Within r²SCAN, hexagonal Hf5BSb3 (P63/mcm, no. 193) is found to have a volume of 19.4 Å³ per atom.

Within r2SCAN+rVV10, Eu2InGe (Pbcm) is found to have a volume of 26.6 Å³ per atom.

Within r2SCAN+rVV10, orthorhombic TlTaS3 (Pnma, no. 62) is found to have a volume of 23.0 Å³ per atom. Measurements on it find a volume of 22.97 Å³/atom (diffraction).

orthorhombic Ca(VO)2(PO4)2 (Fdd2, no. 43) was studied in HSE, where its volume equals 11.1 Å³ per atom. As measured, it has a volume of 11.15 Å³/atom (293 K, diffraction).